DFT results

| Formula | Space group | Case | measured | Method | Result |
|---|---|---|---|---|---|
| BeZnGe₂As₄ | I-4 | +1% [110] uniaxial strain | - | DFT-HSE06 | calculated smallest direct gap 1.523 eV; energy relative to the unstrained cell 0.828 meV/atom; uniaxial stress, positive in tension 1.245 GPa |
| ordered Ga₀.₂₅Al₀.₇₅N | Cm | - | Ga0.25Al0.75N (alloy, wurtzite, P63mc): band gap 5.25 eV (film, 300 K, deep-UV photoluminescence) | DFT-r2SCAN | calculated smallest direct gap 4.121 eV |
| barium nitride hydride | P-3m1 | - | - | HISS+SOC | calculated smallest direct gap 2.740 eV |
| calcite CaCO3 | R-3c | at 2.5 GPa | - | DFT-HSE06 | calculated smallest direct gap 7.307 eV |
| scheelite-type strontium molybdate | - | - | - | DFT-PBEsol | calculated smallest direct gap 3.717 eV |
| smithsonite (zinc carbonate) | R-3c | - | - | PBEsol+D3(BJ) | calculated smallest direct gap 4.577 eV |
| Cs₂AuAs | Cmcm | - | - | AM05 | calculated smallest direct gap 0.964 eV |
| HfSn₂S₆ | R-3 | - | - | mTASK | calculated smallest direct gap 2.026 eV |
| NbS₂H | R3m | - | - | SOGGA | calculated smallest direct gap 1.855 eV |
| ordered Mg₀.₂₅Cd₀.₇₅S | R3m | -4.5% equibiaxial strain in (10-10) | - | HISS | calculated smallest direct gap 2.865 eV; energy relative to the unstrained cell 28.01 meV/atom; mean in-plane stress, positive in tension -4.044 GPa |
| antimony sulfide | P2₁/c | - | Sb2S3 (Pnma): smallest direct gap 1.72 eV (single crystal, optical absorption) | HSE06+D3(BJ) | calculated smallest direct gap 2.340 eV |
| Ba₂H₂O₂ClBr | P3m1 | keeping the Sr₂H₂O₂ClBr lattice | - | DFT-PBEsol | calculated smallest direct gap 4.762 eV |